## In₇Cu₄Sb in R3m, No. 160
SevenNet-0 (machine-learned potential) results
volume: 22 Å³/atom

## C15 ZrMn2 in Fd-3m, no spin
PBE results
density of states within about 0.2 eV of the Fermi level: 1.808 states/eV per atom
energy relative to the ferromagnetic start: 40.05 meV per Mn atom

## Co2GeSi in Pmn21
PBEsol results
volume: 12 Å³/atom

## Sc3BN4 in P21/m
PET-OMat-S (machine-learned potential) results
volume: 12 Å³/atom

## lithium hydride (LiH) in Fm3̄m, No. 225
PBE results
volume: 8 Å³/atom
experiment: volume = 8.16 Å³/atom (diffraction)

## rhombohedral Sb in R-3m, at 1.5 GPa
PBEsol results
lowest optical phonon at the zone centre (negative if imaginary): 84.75 cm⁻¹

## chromium diselenide (CrSe₂), two-dimensional (2D) nanosheet
PET-OMat-S (machine-learned potential) results
remark: not the ground state
formation energy: -0.4 eV/atom

## GaVC2 in P3m1, +4.5% uniaxial strain along [0001]
r2SCAN results
remark: doubtful: it relaxed to a cell whose proportions differ from the given one's by over 8%
density of states within about 0.2 eV of the Fermi level: 0.235 states/eV per atom
energy relative to the unstrained cell: 7.935 meV/atom
uniaxial stress, positive in tension: 4.581 GPa

## cubic zinc(II) sulfide, biaxial ε∥ = -2%, (111) plane
PBE results
remark: without LO-TO splitting
highest zone-center phonon: 277 cm-1
experiment: unstrained ZnS (F-43m): highest zone-centre phonon = 278 cm⁻¹ (at 16 K, by Raman scattering)

## CdAu₆Li in P4/mmm, No. 123, +4.5% shear, axes [110] and [001]
LDA results
theoretical band gap: 0.0 eV

## Ti₃CaBa₂O₉ in Cmmm, No. 65
PBEsol results
formation energy: -3.2 eV/atom

## KScTi2O6 in Fm-3m
PBE results
volume: 12 Å³/atom

## Fe4N in Pm-3m, spins ferromagnetic
LAK results
remark: doubtful
volume: 12 Å³/atom
experiment: Fe4N (P-43m): volume = 10.89 Å³/atom (diffraction)

## TaSi2 in I4/mmm
PBE results
volume: 15 Å³/atom
experiment: TaSi2 (P6422): volume = 14.47 Å³/atom (diffraction)

## MoWS₄ in P6̄m2, No. 187, biaxial ε∥ = -1%, (0001) plane
PBE+D3(BJ) results
lowest optical phonon at the zone centre (negative if imaginary): 33.53 cm⁻¹
mean electronic relative permittivity: 12.09
long-wavelength refractive index (mean over directions): 3.477

## cubic indium(III) nitride, +2% [111] uniaxial strain
GFN1-xTB (tight binding) results
volume: 18 Å³/atom
experiment: unstrained InN (P63mc): volume = 15.39 Å³/atom (diffraction)

## ScSi₂NbO₈ in I4̄m2, No. 119
r2SCAN results
remark: doubtful: it includes the strain energy of another functional's geometry
formation energy: -3.1 eV/atom

## Co₂₀Mn₃C₆ in Fm3̄m, No. 225
PBE results
theoretical gap between filled and empty bands at the mesh's k-points, which can be wider than the band gap (0 if under 0.1 eV): 0.00 eV

## hcp Ni in P63/mmc
EAM (force field) results
bulk modulus: 158 GPa
experiment: Ni (Fm-3m): bulk modulus = 186 GPa

## Sn₃ZnO₄ in P4mm, No. 99
rev-vdW-DF2 results
formation energy: -1.4 eV/atom

## Cr₃TiO₆ in R3, No. 146
PBEsol results
density of states within about 0.2 eV of the Fermi level: 0.414 states/eV per atom
spin polarisation near the Fermi level: -95.37 %
largest spin moment on one atom: 2.343 μB

## Ni₃LaBa₂O₇ in Pmmm, No. 47
PET-OMat-S (machine-learned potential) results
bulk modulus: 110 GPa

## PbSc₂S₄ in Pnma, No. 62, +1% [001] uniaxial strain
PBE results
volume: 22 Å³/atom
experiment: unstrained PbSc2S4 (Pnma): volume = 21.40 Å³/atom (diffraction)

## GaAlIn₂O₆ in R3, No. 146
MACE-MPA-0 (machine-learned potential) results
shear modulus (Hill average): 81.32 GPa
Young's modulus (Hill average): 210.1 GPa
elastic constant C11: 320.3 GPa
elastic constant C12: 146.0 GPa
elastic constant C13: 91.98 GPa
elastic constant C33: 241.4 GPa

## TiMg₂SiO₆ in Cm, No. 8
AM05 results
remark: doubtful
hole mass (harmonic mean over directions): 4.164 m_e

## Ba2TiSi2O8 in P4bm, -0.75% biaxial strain in the (100) plane
LDA results
volume: 14 Å³/atom
experiment: unstrained Ba2TiSi2O8 (P4bm): volume = 14.57 Å³/atom (diffraction)

## Sn₂Fe₄O₉F₂ in C2/m, No. 12
PBE+U results
lattice constant a: 13.51 Å
lattice constant b: 3.297 Å
lattice constant c: 11.57 Å
β of the conventional cell: 116.3 °

## Ge3Si in P-6m2, +1.5% uniaxial strain along [0001]
GFN1-xTB (tight binding) results
remark: without LO-TO splitting
highest zone-center phonon: 324 cm-1

## CdI2-type palladium ditelluride, biaxial ε∥ = +2.4%, (0001) plane
PBEsol results
density of states within about 0.2 eV of the Fermi level: 0.487 states/eV per atom
mean Fermi velocity: 6.419 10⁵ m/s
energy relative to the unstrained cell: 10.18 meV/atom
mean in-plane stress, positive in tension: 2.817 GPa

## SnIn in Cmme, No. 67, at a pressure of 1.5 GPa
PBE results
longest distance from In to its first shell of neighbours: 3.469 Å
change in volume: -3.506 %

## Pb₃P₂As₄I₄ in P3m1, No. 156, lattice parameters set to Ba₃P₂As₄I₄ values
PBE results
remark: doubtful: the average over energy may be far from the value at the Fermi level itself, and can even change the other way
density of states within about 0.4 eV of the Fermi level: 0.593 states/eV per atom

## NbSi₄C₅ in P3m1, No. 156
r2SCAN results
remark: without LO-TO splitting
highest zone-center phonon: 883 cm-1